DFT results

Li8Te3O (Pm-3m)
functional: PET-MAD-S 1.6 (machine-learned potential)
remark: doubtful: the cell and its end members may not have kept one structure
energy of mixing from Li2O and Li2Te in the Fm-3m structure: 184.6 meV/atom

cubic boron arsenide (#216), uniaxial strain ε = +2.4% along [111]
functional: GGA-PBEsol
lowest optical phonon at the zone centre (negative if imaginary): 661.4 cm⁻¹
mean lattice thermal conductivity at 300 K: 1119 W/(m K)
lattice thermal conductivity across the c axis at 300 K: 1132 W/(m K)
lattice thermal conductivity along the c axis at 300 K: 1092 W/(m K)
mean lattice thermal conductivity at 300 K with a single isotope of each element: 1281 W/(m K)
measured: BAs (zincblende, F-43m): thermal conductivity = 1000 W/(m K) (single crystal, grown by chemical vapor transport); unstrained BAs (F-43m): thermal conductivity = 1500 W/(m K) (295 K, nanosecond TDTR); unstrained BAs (zincblende, F-43m): thermal conductivity = 1300 W/(m K) (single crystal, 298 K)

rock-salt ZnO (Fm-3m), at 12 GPa
functional: HSE06@PBE
computed band gap: 3.1 eV
measured: ZnO (hexagonal (C6v)) at ambient pressure: band gap = 3.44 eV (single crystal, direct)

ScInN2 (#115), +2.4% axial strain along [001] at fixed cross-section
functional: r2SCANh
computed band gap: 2.2 eV

zinc telluride (ZnTe), biaxial ε_∥ = +0.5%, (001) plane
functional: DFT-LDA
hole mass (harmonic mean over directions): 0.178 m_e
energy relative to the unstrained cell: 0.299 meV/atom
mean in-plane stress, positive in tension: 0.356 GPa
measured: unstrained ZnTe (zinc blende, F-43m): hole mass = 0.6 m_e (single value)

SrRh2 (#227)
functional: GGA-PBEsol
density: 8.804 g/cm³
mean distance to the nearest neighbour: 2.850 Å
lattice constant a: 7.622 Å
mean distance from the Sr site to its 16 nearest neighbours: 3.195 Å
measured: density = 8.605 g/cm³ (Cu2Mg type (C15)), a = 7.721 Å (powder)

orthorhombic platinum silicide
functional: r²SCAN
density of states within about 0.2 eV of the Fermi level: 0.226 states/eV per atom

aluminum antimonide (AlSb), uniaxial strain ε = +3% along [001]
functional: GGA-PBEsol
longitudinal speed of sound in a polycrystal: 4.623 km/s
transverse speed of sound in a polycrystal: 2.624 km/s
elastic Debye temperature: 281.2 K
measured: unstrained AlSb (F-43m): longitudinal speed of sound = 4.85 km/s (298 K), transverse speed of sound = 2.84 km/s, Debye temperature = 292 K